{"formula": "Ni6Zn2C", "sg": "Fm-3m", "xc": "r²SCAN", "volume [Å³ per atom]": 10.5}
{"formula": "NbAu2", "sg": "P6/mmm", "measured": "volume = 16.69 Å³/atom (diffraction)", "xc": "HSE06", "volume [Å³ per atom]": 17.1}
{"formula": "Na2LiTlI4", "sg": "Cmmm", "xc": "LDA", "volume [Å³ per atom]": 31.0}
{"formula": "Ba4Bi2O", "sg": "I4/mmm", "xc": "HSE06", "volume [Å³ per atom]": 37.4}
{"formula": "NaMgAs", "sg": "P4/nmm", "measured": "volume = 23.26 Å³/atom (diffraction)", "xc": "PBEsol", "volume [Å³ per atom]": 22.7}
{"formula": "ζ′-Au5Sn", "measured": "volume = 17.88 Å³/atom (diffraction)", "xc": "r2SCAN+D3(BJ)-ATM+SOC", "volume [Å³ per atom]": 18.0}
{"formula": "CaSn2", "sg": "Cmcm", "xc": "PBEsol", "volume [Å³ per atom]": 26.5}
{"formula": "TaMoCo6", "sg": "P4/mmm", "xc": "LDA", "volume [Å³ per atom]": 11.1}